Within the study of a defect (r²SCAN, against HSE06's band edges, with one trapped carrier's self-interaction removed), Ti on Ge's site in Sn7GeO16 [Immm] is found to have a ΔE$_f$ of the defect at midgap under optimal growth conditions for its formation of -0.04 eV. Within DFT (r2SCAN), Zn$_{35}$MoO$_{36}$ [P3m1, #156] is found to have a D$_{calc}$ of 5.71 g/cm^3, a ΔE vs. competing phases of 41 meV atom⁻¹, a cohesive energy E$_c$ of 3.81 eV/atom and a total DOS at the Fermi energy of 0.04 per eV per atom. Ca$_2$Co$_{12}$P$_7$ [P$\bar{6}$, #174] was studied in DFT (r2SCAN), where its elongation of the crystal's equilibrium form equals 1.05, its Wulff shape flatness equals 1, its weighted surface energy of the Wulff shape equals 1.69 J/m², its energy of formation of a 5 nm nanocrystal equals -0.471 eV/atom and its Wulff crystal sphericity equals 0.95. Within r²SCAN+U, NbV$_2$O$_6$ [P1, #1] is found to have a D$_{calc}$ of 4.69 g/cm^3 and a ΔE vs. competing phases of 69 meV atom⁻¹. Within DFT (r2SCAN), Mn$_2$Fe$_5$Al [R$\bar{3}$m, #166] is found to have an average volume per atom of 12.6 A^3/atom. Within r²SCAN+U, CaLaMgWO6 [Pc] is found to have an enthalpy of formation of -3.09 eV/atom. VSi$_{17}$N$_{24}$ [Pm, #6] was studied in DFT (r2SCAN), where its enthalpy of formation equals -1.24 eV/atom. NaMg$_3$Ga$_8$ [P3m1, #156] was studied in DFT (r2SCAN), where its theoretical energy band gap equals 0.00 eV. a ZnGaPS(01$\bar{1}$8) slab [R3m, #160] was studied in r²SCAN+rVV10, where its E$_{surf}$ equals 0.87 J/m². As measured, Cu3N (Pm-3m) has a volume of 13.87 Å³/atom (diffraction). anti-ReO3 Cu$_3$N was studied in DFT (r2SCAN), where its average volume per atom equals 13.6 A^3/atom. BiWSbO$_6$ [C2, #5] was studied in r²SCAN+rVV10, without spin-orbit coupling, averaged at 300 K, over all directions, where its direction-averaged hole mass equals 2.57 mₑ. a Ba$_3$Sc$_4$O$_9$(02$\bar{2}$7) slab [R$\bar{3}$, #148] was studied in DFT (r2SCAN), where its E$_{surf}$ equals 1.14 J/m².